According to GGA-PBEsol, Al$_4$InP$_4$As (#160) (-1% uniaxial strain along [1-100]) has a V/N of 21.7 Å³ per atom.
At the r²SCAN+rVV10 level, ordered In0.5Ga0.25Al0.25P (P3m1, no. 156) (at 4 GPa) shows a V/N of 21.8 Å³ per atom.
According to r²SCAN, Si$_2$Te$_3$S (#5) has a V/N of 31.7 Å³ per atom.
At the Stillinger-Weber (force field) level, Zn$_5$Se$_2$Te$_3$ (#119) shows a V/N of 26.2 Å³ per atom.
At the LC-ωPBE level, Y2Ga2AlAs5 (R3m) shows a V/N of 26.0 Å³ per atom.
At the vdW-DF-cx level, Sn$_2$GeSi (#122) shows a V/N of 28.2 Å³ per atom.
At the mBEEF level, Sc$_2$SbSe (#160) shows a V/N of 23.3 Å³ per atom.
At the r²SCANh+SOC level, Ta$_2$Pb$_4$O$_9$ (#176) shows a V/N of 16.1 Å³ per atom.
At the GGA-PBEsol level, GaAg$_2$ScS$_4$ (#82) shows a V/N of 22.1 Å³ per atom.
According to r²SCAN, Zr$_4$C$_3$N (#65) has a V/N of 12.8 Å³ per atom.
At the MACE-MPA-0 (machine-learned potential) level, Ga$_2$AlAg$_3$O$_6$ (#12) shows a V/N of 12.2 Å³ per atom.
According to MACE-MPA-0 (machine-learned potential), GaAlPt$_4$Lu$_4$ (#12) has a V/N of 20.0 Å³ per atom.
According to PBEsol+SOC, zinc-blende AlAs (F-43m) has a V/N of 22.9 Å³ per atom. When AlAs (F-43m) is measured, the volume is 22.67 Å³/atom (diffraction).
At the PET-OMat-S+D3(BJ) (machine-learned potential) level, Cd$_5$MgSe$_4$Te$_2$ (#157) shows a V/N of 30.1 Å³ per atom.
At the SG4 level, LaAgCuZn3 (Amm2) shows a V/N of 17.6 Å³ per atom.
According to r²SCANh, Sn$_2$PtFeNb$_2$ (#122) (-3% biaxial strain in the (100) plane) has a V/N of 18.1 Å³ per atom.